formula	symmetry	system	measured	functional	volume [Å³/atom]
Ta₂ZrN₃	P-62c, No. 190	-	-	r2SCAN-L	12.1
K₃CuC₄N₄	R3c, No. 161	-	-	PET-OMat-S (machine-learned potential)	20.1
SrSn₂Bi	P4/mmm, No. 123	-	-	r2SCAN	29.9
SnGeSi	Imm2	-	-	PBEsol	25.4
wurtzite gallium arsenide	P6₃mc, No. 186	under biaxial strain of +3% in the (11-20) plane	unstrained GaAs (F-43m): volume 22.59 Å³/atom (diffraction)	PET-OMAD-S+D3(BJ) (machine-learned potential)	22.9
TiGe3C4	R3m	-	-	AM05	12.3
LaNiO₃	Imma, No. 74	-	LaNiO3 (R-3c): volume 11.25 Å³/atom (diffraction)	HSE06	11.0
BiCuO₄	Cmmm, No. 65	under biaxial strain of +1% in the (001) plane	-	PBEsol	11.8
BaSi2	P4332	+1% biaxial strain in the (111) plane	unstrained BaSi2 (P-3m1): volume 25.20 Å³/atom (diffraction)	LDA	24.4
Sc₃InAlN₅	R3m, No. 160	-	-	PBEsol	10.9
Ta₃Mo₃Al₂C₄	P-3m1, No. 164	-	-	PBEsol	12.6
VTaCSe₂	P3m1, No. 156	under biaxial strain of +0.75% in the (11-20) plane	-	HSE06+D3(BJ)	15.0
Al3P2Sb	P3m1	-0.8% uniaxial strain along [11-20]	-	TPSS	23.4
LiRbKAs	F-43m	-	-	HSE06	32.6
TaRh₂	Cmcm, No. 63	-	-	MS-B86bl	14.9
Te₂SeSO₈	Cm, No. 8	-	-	PBEsol	15.2
Nb₃CrC₄	Pm-3m, No. 221	under biaxial strain of +1% in the (001) plane	-	MS1	11.0
Fe2Co	I4/mmm	at 16 GPa	-	AM05	10.3
Sc2Ag2C	R-3m	-	-	PBEsol	16.7
Hf₃Te₂SeH₃I₃	Cm, No. 8	-	-	LDA	20.6
Ti₂CGe MAX phase	P6₃/mmc, No. 194	under biaxial strain of +1.5% in the (10-10) plane	-	MACE-MPA-0 (machine-learned potential)	13.7
sphalerite zinc telluride	-	-	volume 28.22 Å³/atom (diffraction)	PBEsol	27.9
Cs₂AgAs	Cmcm, No. 63	under biaxial strain of +3% in the (001) plane	-	PET-OMAD-S (machine-learned potential)	36.3
H₃SBr	R3m, No. 160	-	-	r2SCAN+D4	15.1